Computed values

Y3NiSn5 in P31m was studied in r²SCAN+rVV10, where its electronic density of states near the Fermi level (within about 0.4 eV) equals 0.562 states/eV per atom.
Within DFT (PBEsol), Sc2Ir3RuAs4 in C222 (remark: doubtful: the cell and its end members may not have kept one structure) is found to have a ΔE_mix vs. I4/mmm ScRu2As2 and I4/mmm ScIr2As2 of -8.730 meV atom⁻¹.
Within HSE06 hybrid DFT, an iron-for-indium substitution (site 5 of 8) in ordered InP0.125As0.875 in Cm (1 in every 16 substituted) is found to have a substitution energy of 1.2 eV.
Within HSE06 hybrid DFT, a neutral gallium antisite on the aluminum site (site 1 of 2) in Ga6Al2P3As5 in Pm (32-atom supercell) is found to have a calculated maximum gap around the Fermi energy of 1.906 eV and a calculated ε(lowest unoccupied) − ε(highest occupied) of 1.906 eV.
Within HSE06 hybrid DFT, an indium-for-aluminum substitution (next to 6 Al, 3 Co, 2 Ni and 3 Rh) in RhCoNiAl3 in P3m1 (11.1% In substitution) is found to have an electronic density of states near the Fermi level (within about 0.4 eV) of 0.214 states/eV per atom, a spin polarization near EF of 23.26 %, a total spin magnetic moment of the cell of 5.582 μB and a largest local magnetic moment (spin contribution) of 1.628 μB.
A neutral vacant bromine site in K2OsBr6 in Fm-3m (36-atom supercell) was studied in r2SCAN meta-GGA (remark: doubtful: the average over energy may be far from the value at the Fermi level itself, and can even change the other way), where its electronic density of states near the Fermi level (within about 0.4 eV) equals 0.359 states/eV per atom.
Within HISS, a platinum-for-silicon substitution (site 1 of 2) in alpha-Si3N4 in P31c (1 in every 12 substituted) is found to have a calculated maximum gap around the Fermi energy of 2.254 eV and a calculated ε(lowest unoccupied) − ε(highest occupied) of 2.254 eV. Experimentally, undoped Si3N4 (P31c) has an optical gap of 5.6 eV (powder, diffuse reflectance edge).
Within PET-OMat-S+D3(BJ) (machine-learned potential), Cs3Ag3P2 in R-3m is found to have a mean atomic volume of 31 Å³/atom.